KNaLa2V2O8 (P21/m) / HSE06 hybrid DFT / calculated E_g^dir 3.08 eV
monoclinic S12Te2W7 (Cm) / HSE06 hybrid DFT / calculated E_g^dir 2.00 eV
TaNbSi4 (P6422) / r2SCAN meta-GGA / B_0 190 GPa
monoclinic Co2Ir3 (C2/m) / r2SCAN meta-GGA / cell volume per atom 13.0 Å³/atom
monoclinic Ni2ThY2 (C2/m) / r2SCAN meta-GGA / elastic shear modulus 29 GPa / modulus of elasticity in tension 77 GPa
cubic Al2NY6 (Fm-3m) / r2SCAN meta-GGA / density 4.50 g/cm³ / ΔE vs. competing phases 76 meV per atom / cohesive energy 4.70 eV per atom / density of states at the Fermi level 0.84 per eV per atom
orthorhombic BaLaNO3Si (P212121) / r2SCAN meta-GGA / B_0 111 GPa
orthorhombic Al3AsTe3 (C2221), carriers: holes / HSE06 with spin-orbit coupling where it matters, at 300 K / m*_DOS,h (HSE06) 0.52 m_e
rhombohedral BaMgTe2 (R-3m) / r2SCAN+rVV10 / magnetic moment 0.00 Bohr magnetons per atom
tetragonal Cu3SbTe (P4/nmm) / r2SCAN meta-GGA / density 7.55 g/cm³ / ΔE vs. competing phases 22 meV per atom / cohesive energy 3.32 eV per atom / density of states at the Fermi level 0.41 per eV per atom
Ba2WO3F4 (Cc) / r2SCAN+rVV10 / density 6.27 g/cm³ / ΔE vs. competing phases -34 meV per atom / cohesive energy 5.99 eV per atom
WOs2Ir (P2/m) / r2SCAN meta-GGA / cell volume per atom 14.4 Å³/atom
HgIn4As4Se (R3m) / the study of doping limits (r2SCAN+rVV10, against HSE06's band edges) / n-type doping limit (E_CBM − E_F) -0.64 eV / p-type pinning energy relative to the VBM 0.71 eV
KPb4Sn10MoTe16 (P4/mmm) / r2SCAN+rVV10 (remark: the magnetic order is undecided) / maximum local magnetic moment 2.29 μ_B / magnetization 0.03 T / magnitude of the spin polarization at the Fermi level 100 %
Y3GeTe2 (Immm), neutral Te vacancy, Te-rich / r2SCAN+rVV10 / defect formation enthalpy ΔH_f 4.24 eV
orthorhombic Cu3PS2Se2 (Fmm2) / r2SCAN meta-GGA / magnetic moment 0.00 Bohr magnetons per atom
beta-Bi2O3 (101) / r2SCAN meta-GGA / E_vac − E_VBM 5.00 eV
Cs2K2MgIn2As4 (Pban) / r2SCAN+rVV10 / B_0 25 GPa
orthorhombic Mg3O10W2 (Pbcn) / r2SCAN+U / elastic shear modulus 58 GPa / modulus of elasticity in tension 153 GPa
CrB-type BMn / DFT (PBEsol) / magnetic moment 0.81 Bohr magnetons per atom [measured: saturation moment per atom = 0.77 μB (10 K, vibrating-sample magnetometry)]
tetragonal AsS4Sc4 (I4/m) / r2SCAN meta-GGA / calculated E_gap 0.00 eV
rhombohedral Pd2Pt6Sc3Sn4 (11-20) (R-3m) / r2SCAN meta-GGA / surface energy 0.93 J/m^2
triclinic Co4CsCu3Mn2O12 (P-1) / r2SCAN+U / relative area of the most exposed facet family in the Wulff construction 61 % / area-averaged γ of the equilibrium crystal shape (ECS) 0.72 J/m^2
RbBaCaH3S (P4/nmm) / r2SCAN meta-GGA / magnetic moment 0.00 Bohr magnetons per atom